Ge2SSe (P21/m), sheet, 3 layers / rev-vdW-DF2 / ionization potential 4.90 eV [expt.: Ge2SSe (alloy, Pnma): ionisation energy = 5.6 eV (XPS)]